Simulation summary

Compound & Symmetry & Case & Method & Remark & Result & measured \\
\hline
TaTiSi$_{2}$ & Pmc2$_{1}$ & (2,2) superlattice & MACE-MPA-0 (machine-learned potential) & - & B$_{0}$ 165 GPa & - \\
Rb2Pt3Se2S2 & Fmm2 & 1 + 1 superlattice & MS2 & - & orientationally averaged effective hole mass (harmonic average) 0.993 m₀ & - \\
K$_{2}$CAs$_{2}$ & C2/m & - & DFT (PBEsol) & - & volume per atom 30.4 Å3/atom & - \\
CoCuNiSi3 & R3m & - & DFT (r2SCAN) & - & volume per atom 12.9 Å3/atom & - \\
Lu & P63/mmc & - & DFT (r2SCAN) & - & volume per atom 29.2 Å3/atom & volume 29.50 Å³/atom (diffraction) \\
BaLiCuO$_{2}$ & P$\bar{4}$m2 & (2,2) superlattice & MACE-MPA-0 (machine-learned potential) & - & volume per atom 16.6 Å3/atom & - \\
Ti$_{2}$Pt$_{2}$CuPdAu$_{2}$ & P$\bar{4}$m2 & (1,1) superlattice & SevenNet-l3i5 (machine-learned potential) & - & volume per atom 15.7 Å3/atom & - \\
Au$_{2}$NiGa & I4/mmm & - & DFT (r2SCAN) & doubtful: it includes the strain energy of another functional's geometry & ΔE$_{f}$ -0.03 eV atom⁻¹ & - \\
B8 BaO & - & - & DFT (PBEsol) & - & C$_{44}$ 25.02 GPa; Poisson's ratio ν$_{H}$ in the Hill approximation 0.326; longitudinal sound velocity v$_{l}$ (polycrystalline) 4.256 km/s; transverse sound velocity v$_{t}$ of the polycrystalline aggregate 2.161 km/s; θ$_{D}$ from elastic constants 266.2 K & BaO (Fm-3m): Poisson's ratio 0.297 (isotropic average of measured elastic constants); BaO (NaCl structure, Fm-3m): Debye temperature 291 K (from elastic constants, from measured elastic constants); BaO (rock salt, Fm-3m): longitudinal speed of sound 4.489 km/s (280 K, adiabatic, Hill average of single-crystal constants, ultrasonic pulse), transverse speed of sound 2.436 km/s (single crystal, 298 K, Hill average from single-crystal constants, ultrasonic pulse) \\
K$_{2}$NbCl$_{2}$Br$_{4}$ & C2/m & - & MVS & - & near-Fermi-level density of states (DOS, window half-width ≈ 0.4 eV) 0.794 states/eV per atom & - \\
Li$_{2}$LaBiSe$_{4}$ & P2/m & - & hybrid DFT (HSE06) & - & calculated E$_{g}$ 2.01 eV & - \\
InBiV2O8 & P2/c & 2 + 2 superlattice & sX-LDA & - & median ħω of optical transitions 7.204 eV & - \\